Computed values

## CsHg (Pm3̄m, #221)
optB88-vdW results
volume per atom: 47 Å³/atom

## orthorhombic SrCuO₂
r2SCAN meta-GGA results
volume per atom: 14 Å³/atom

## ordered Y₄FeIn₀.₅Ga₂.₅ (I4/mmm, #139)
r2SCAN meta-GGA results
volume per atom: 23 Å³/atom

## SrHfO₃ (Cmcm, #63), +1% uniaxial strain along [100]
r2SCAN meta-GGA results
volume per atom: 21 Å³/atom

## IrCuO4 (Cmmm)
SevenNet-l3i5 (machine-learned potential) results
volume per atom: 11 Å³/atom

## CaHOBr (P63mc)
r2SCAN meta-GGA results
volume per atom: 17 Å³/atom

## Ag2ZnGa2S5 (Cm)
DFT (PBEsol) results
volume per atom: 21 Å³/atom

## Al (P6/mmm)
DFT (PBEsol) results
volume per atom: 18 Å³/atom
experimental value: Al (Fm-3m): volume 16.60 Å³/atom (diffraction)

## Ni₇Co (R3̄m, #166)
MEAM (force field) results
volume per atom: 11 Å³/atom

## FeCo₃ (P6₃/mmc, #194)
HISS results
volume per atom: 13 Å³/atom

## HfNiSi₂ (Pmn2₁, #31)
SevenNet-0 (machine-learned potential) results
volume per atom: 14 Å³/atom

## Fe₇Pd₉ (I4/mmm, #139)
r2SCAN meta-GGA results
remark: not the ground state
volume per atom: 14 Å³/atom